First-principles data

Crystal, Symmetry, System, Method, Remark, ΔE_f [eV per atom], measured
InGaNAs, P3m1, -, DFT (LDA), doubtful: it includes the strain energy of another functional's geometry, -0.19, -
WMoSe3Te, "C2/m, #12", "freestanding sheet, layer count 1", SevenNet-l3i5+D3(BJ) (machine-learned potential), -, -0.40, -
Cs2TiBrICl4, "I4mm, #107", -, DFT-PBE, doubtful: it includes the strain energy of another functional's geometry, -1.67, -
gallium aluminum arsenide (Ga2AlAs3), "Imm2, #44", -, revTPSS, doubtful: it includes the strain energy of another functional's geometry, -0.35, -
Ca3Hg3AsP2, "P-6, #174", -, revPBE+D3(BJ), doubtful: it includes the strain energy of another functional's geometry, -0.62, -
tetragonal barium iron arsenide, -, -, DFT-PBE, doubtful: it includes the strain energy of another functional's geometry, -0.53, -
Cd3Hg2S4Se, R3m, -, DFT-r2SCAN, doubtful: it includes the strain energy of another functional's geometry, -0.57, -
Au-Al-Ga compound Au4Al5Ga3, "P-43m, #215", -, DFT-PBEsol, -, -0.39, -
AlGaV2Se8, C2, -, DFT-r2SCAN, doubtful: it includes the strain energy of another functional's geometry, -0.63, -
Ta5NbAs2P4, "Cm, #8", -, MACE-MPA-0 (machine-learned potential), -, -0.76, -
orthorhombic platinum monogermanide, -, -, DFT-r2SCAN, -, -0.47, formation enthalpy = -0.4705 eV/atom (direct synthesis calorimetry)
Sc2InCu3O6, C2/m, -, DFT (LDA), -, -2.16, -
modderite (cobalt monoarsenide), -, -, r2SCAN+rVV10, doubtful: it includes the strain energy of another functional's geometry, -0.24, formation enthalpy = -40.6 kJ/mol (298.15 K)
B2PN, "Cm, #8", -, DFT-PBE, doubtful: it includes the strain energy of another functional's geometry, -0.28, -
potassium silver gallium fluoride (K2AgGaF6), "Fm-3m, #225", -, WC, -, -2.38, -
magnesium cadmium mercury sulfide (Mg2CdHg3S6), "Cm, #8", -, DFT-r2SCAN, -, -0.80, -
Ga5P4As, "I-4, #82", -, PET-OMat-S+D3(BJ) (machine-learned potential), -, -0.38, -
ε-Cu3Sn, "Pmmn, #59", -, PBEsol+D3(BJ), doubtful: it includes the strain energy of another functional's geometry, -0.06, formation enthalpy = -32.8 kJ/mol (orthorhombic Cu3Ti type)
Ta-W compound Ta3W5, "Pmmm, #47", -, SCAN, doubtful: it includes the strain energy of another functional's geometry, -0.06, -
HfTi2N3, R32, -, SevenNet-0 (machine-learned potential), -, -1.54, -
Cu4BrCl3, "P-43m, #215", -, PET-OMAD-S+D3(BJ) (machine-learned potential), -, -0.36, -
magnesium cadmium zinc oxide (Mg2CdZn3O6), "P31m, #157", -, MACE-MPA-0 (machine-learned potential), -, -1.89, -
Mn-Au compound MnAu4, "I4/m, #87", -, DFT-PBEsol, -, -0.07, -
Zr3CN2, "I4/mmm, #139", -, DFT-PBE, doubtful: it includes the strain energy of another functional's geometry, -1.51, -
Na-Pd-Au-Pb compound Na4PdAu3Pb4, "C222, #21", -, DFT-PBEsol, -, -0.23, -
Cd2AsP3, "C2, #5", -, DFT-r2SCAN, -, -0.16, -
In2GaAs3, P3m1, -, DFT-PBE, doubtful: it includes the strain energy of another functional's geometry, -0.24, -
zirconium titanium silicide (ZrTiSi2), "Pmc21, #26", -, PET-OMat-S (machine-learned potential), -, -0.82, -
sodium lithium cadmium chloride (NaLi5CdCl8), "Immm, #71", -, DFT-PBE, -, -1.69, -
W3GeSi5, C2, -, DFT-PBEsol, -, -0.29, -
epsilon-AuSn2, -, -, PET-OMat-S (machine-learned potential), -, -0.13, formation enthalpy = -42.5 kJ/mol (by solution calorimetry)
Ga3TeSe2, "Cm, #8", -, PBE+D3(BJ), -, -0.47, -